First-principles data

- monoclinic ScSbS3 (space group P21/m, No. 11): DD-RSH-CAM with spin-orbit coupling calculated bandgap 1.50 eV
- orthorhombic BeIn2O4 (space group Pnma, No. 62): HSE06 calculated bandgap 3.38 eV
- beta-Mg3As2 (space group P-3m1): HSE06 calculated bandgap 1.54 eV [measured: Mg3As2 (cubic, Ia-3): band gap 2.6 eV]
- orthorhombic germane (space group P212121, No. 19): HSE06+D3 calculated bandgap 7.14 eV
- orthorhombic Cd2BeO3 (space group Cmc21, No. 36): HSE06 calculated bandgap 2.20 eV
- monoclinic Ca2(O2)Cl2 (space group C2/m, No. 12): evGW0 calculated bandgap 7.04 eV
- HgCd2Te3 (space group Imm2): HSE06+D3 calculated bandgap 1.12 eV
- monoclinic Ca3ZnGe3 (space group C2/m, No. 12): r2SCAN calculated bandgap 0.00 eV
- CsSmO2 (space group P63/mmc): r2SCAN (remark: 4f levels left out) calculated bandgap 3.36 eV
- orthorhombic Ti2CuGe4 (space group Cmcm, No. 63): r2SCAN calculated bandgap 0.00 eV
- BaAl2O(BO3)2 (space group R32): HSE06 calculated bandgap 6.38 eV [measured: optical gap 6.19 eV]
- Ta3O7F (space group Cmm2): r2SCAN calculated bandgap 2.90 eV
- orthorhombic BaCaPb (space group Pnma, No. 62): r2SCAN+rVV10 calculated bandgap 0.48 eV
- orthorhombic Sc2Mo (space group Cmcm, No. 63): r2SCAN calculated bandgap 0.00 eV
- AgScS2 (space group R3m): r2SCANh calculated bandgap 2.18 eV
- hexagonal La2O2S (space group P-3m1): an optimally tuned hybrid with spin-orbit coupling calculated bandgap 4.75 eV
- monoclinic Li2Ca3Zn2P4 (space group C2/m, No. 12): HSE06 calculated bandgap 1.45 eV
- monoclinic Ti3SnO8 (space group P2, No. 3): r2SCAN+rVV10 calculated bandgap 2.87 eV
- tetragonal CuIn4AlSe8 (space group P-42m, No. 111): DD-r2SCANH with spin-orbit coupling calculated bandgap 1.39 eV
- luzonite Ga0.75Al0.25As (space group P-43m, No. 215): HSE06 calculated bandgap 1.75 eV [measured: Ga0.75Al0.25As (alloy, F-43m): band gap 1.81 eV (film, 300 K, direct, reflectivity)]
- cubic ordered AlSb0.25P0.75 (space group P-43m, No. 215): HSE06 calculated bandgap 1.22 eV
- tetragonal SnV2O6 (space group P42/mnm, No. 136): HSE06 calculated bandgap 2.40 eV
- cinnabar (mercury sulfide): HSE06 calculated bandgap 2.21 eV [measured: band gap 2.0 eV (hexagonal, 300 K)]
- wurtzite cadmium selenide (space group P63mc, No. 186): DD-RSH-CAM with spin-orbit coupling calculated bandgap 1.92 eV [measured: band gap 1.74 eV (300 K)]
- tetragonal Zr9Pt11 (space group I4/m, No. 87): r2SCAN calculated bandgap 0.00 eV
- Nd4O4Se3 (space group Amm2), start: r²SCAN: GW (G₀W₀@r2SCAN) (remark: 4f levels left out) calculated bandgap 2.50 eV [measured: band gap 1.87 eV (diffuse reflectance)]
- trigonal Ca2(CN2)F2 (space group P-3m1, No. 164): HSE06 calculated bandgap 5.44 eV
- trigonal Bi2Te (space group P-3m1, No. 164): HSE06 calculated bandgap 0.00 eV
- LaAgIn5 (space group P4/mmm): r2SCAN+rVV10 calculated bandgap 0.00 eV
- wurtz-stannite Cu2MgSiSe4: DD-RSH-CAM with spin-orbit coupling calculated bandgap 2.72 eV
- Ga7AlO12 (space group P-1): an optimally tuned hybrid with spin-orbit coupling calculated bandgap 5.35 eV
- orthorhombic ScInTe3 (space group Cmc21, No. 36): G0W0 with spin-orbit coupling calculated bandgap 1.44 eV